Computed values

We ran SevenNet-0 (machine-learned potential) on A15 Zr<sub>3</sub>Au and found that its enthalpy of formation is -0.29 eV atom⁻¹.
We ran PET-OMAD-S (machine-learned potential) on TaVN<sub>2</sub> in Imm2, no. 44 and found that its Hill shear modulus is 219.6 GPa, its E<sub>Hill</sub> is 534.2 GPa, its ν (Hill average) is 0.216, its aggregate compressional wave velocity V<sub>P</sub> is 7.347 km s⁻¹, its transverse wave speed c<sub>T</sub> in a polycrystalline solid is 4.419 km s⁻¹ and its Debye temperature Θ<sub>D</sub> from the average sound velocity is 684.7 K.
We ran PW91 on ordered In<sub>0.5</sub>Ga<sub>0.5</sub>YN<sub>2</sub> in P-42m, no. 111 and found that its orientationally averaged effective hole mass (harmonic average) is 1.719 m₀.
When Ag<sub>3</sub>Cu<sub>2</sub>In in P-6m2, no. 187 (-1.5% biaxial strain in the (0001) plane) is calculated with DFT (PBE), the out-of-plane strain normal to (0001) is 1.006 %.
We ran WC on a two-dimensional structure of WTe<sub>2</sub> (+1.5% uniaxial strain along a shortest lattice vector) and found that its conduction-band effective mass is 0.30 m₀.
When ordered InP<sub>0.5</sub>As<sub>0.5</sub> in Pm, no. 6 is calculated with DFT (PBEsol), the relative energy taking the Pm atomic ordering with 44% unlike-species pairs as zero is -0.429 meV/atom.
When PbTi<sub>2</sub>SiO<sub>8</sub> in P3m1, no. 156 is calculated with DFT (PBE), the calculated band-gap energy is 1.87 eV.
We ran PBE+D3(BJ) on Ag<sub>3</sub>Bi<sub>2</sub>SbS<sub>6</sub> in P-3m1, no. 164 and found that its calculated band-gap energy is 0.22 eV.
When PbZrO<sub>3</sub> in Cmcm, no. 63 (+2.4% uniaxial strain along [100]) is calculated with DFT (r2SCAN), the a-axis lattice constant is 8.406 angstrom, the length of lattice vector b is 8.272 angstrom, the unit-cell edge length c is 8.260 angstrom, the mass per unit volume is 8.013 g/cc, the mean nearest-neighbour distance is 2.197 angstrom and the minimum distance from Pb to its nearest neighbors is 2.492 angstrom. In the lab, unstrained PbZrO3 (Pbam) shows a density of 8.3 g/cm³.
We ran DFT (PBE) on ordered GeS<sub>0.5</sub>Se<sub>0.5</sub> in Pmn2<sub>1</sub>, no. 31 (+0.8% biaxial strain in the (010) plane) and found that its calculated band-gap energy is 1.02 eV. In the lab, unstrained GeS0.5Se0.5 (alloy, Pnma) shows a band gap of 1.28 eV (optical absorption).
When SrAl<sub>2</sub>ZrO<sub>6</sub> in P4/mmm, no. 123 (at 6 GPa) is calculated with HSE06@PBE, the calculated minimum direct band gap is 4.359 eV.
We ran DFT (LDA) on ordered In<sub>0.5</sub>Ga<sub>0.5</sub>AlO<sub>3</sub> in R3, no. 146 (-2.4% biaxial strain in the (10-10) plane) and found that its conduction-band effective mass is 0.33 m₀.